Simulation summary

formula  space group  system  method  remark  heat of formation [eV per atom]  experiment
Ag4Al3La2Si  P-4m2, no. 115  -  rVV10  doubtful: it includes the strain energy of another functional's geometry  -0.31  -
As2CrV  Pmc2_1, no. 26  -  r2SCAN meta-GGA  -  -0.30  -
AsFePd  P4/nmm, no. 129  -  HSE06 hybrid DFT  doubtful: it includes the strain energy of another functional's geometry  -0.31  -
BiMn2F9  P-3m1  -  r2SCAN meta-GGA  -  -2.72  -
Ga3Ir2RuSc3  P-62m, no. 189  -  SevenNet-l3i5 (machine-learned potential)  -  -0.81  -
C2GeMo4P  P-6m2, no. 187  -  RPA@r2SCAN  -  -0.14  -
Mo4Si3W  I4/mcm, no. 140  -  r2SCAN meta-GGA  -  -0.35  -
As2CdK2Zn  P-4m2, no. 115  -  HSE06 hybrid DFT  -  -0.49  -
ZrHfSnS6  P3m1  -  r2SCAN+rVV10  -  -1.44  -
cubic O4SnW  -  -  AM05  doubtful: it includes the strain energy of another functional's geometry  -1.85  O4SnW (phase not stated): formation enthalpy -1163 kJ/mol (298 K)
Pb2MoO5  I4mm  -  DFT (PBEsol)  -  -1.58  Pb2MoO5 (C2/m): formation enthalpy -1274 kJ/mol (298.15 K, solution calorimetry)
hexagonal InNi2  P6_3/mmc, no. 194  -  DFT (PBEsol)  -  -0.05  -
Al3FeRh2  P4/mmm, no. 123  -  vdW-DF-cx  doubtful: it includes the strain energy of another functional's geometry  -0.83  -
Cu2In2SbSn  R3m, no. 160  -  r2SCAN+rVV10  -  0.00  -
CrGeO3  Pmma, no. 51  spins ferromagnetic  MS-PBEl  doubtful: it includes the strain energy of another functional's geometry  -1.55  -
KLaO6Ti2  Amm2, no. 38  started as Cm  DFT (PBEsol)  -  -3.19  -
WC (tungsten carbide)  F-43m, no. 216  -  MACE-MPA-0 (machine-learned potential)  -  0.45  WC (P-6m2): formation enthalpy -8.9 kcal/mol (298 K)
CdI6K2Sn  R3, no. 146  -  PET-OMAD-S (machine-learned potential)  -  -1.02  -
BaIrPb  P4/nmm  -  BLYP  doubtful: it includes the strain energy of another functional's geometry  -0.22  -
TiCr2AlC2 (chromium titanium aluminum carbide)  P6_3/mmc, no. 194  -  r2SCAN meta-GGA  -  -0.46  -
S8Ta9  P1, no. 1  -  r2SCAN meta-GGA  -  -0.84  -
Al2TaZn  P4/mmm, no. 123  -  HSE06 hybrid DFT  -  -0.20  -
CInMoTi  P6_3mc, no. 186  -  SevenNet-0 (machine-learned potential)  -  -0.47  -
Ge2Pd2Ru5Si2  P3m1, no. 156  -  DFT (PBEsol)  -  -0.22  -